CaAu2SiSTe3 in Cm / HSE06 hybrid DFT / cell volume per atom: 28.7 A^3/atom
ZrAl3 in Pm-3m, at 12 GPa / MACE-MPA-0 (machine-learned potential) / cell volume per atom: 15.7 A^3/atom [experiment: ZrAl3 (I4/mmm) at ambient pressure: volume = 17.34 Å³/atom (diffraction)]
TaAs2 in P6222 / HSE06 hybrid DFT / cell volume per atom: 16.5 A^3/atom
Rb2MoOBr5 in I4mm / mBEEF / cell volume per atom: 33.4 A^3/atom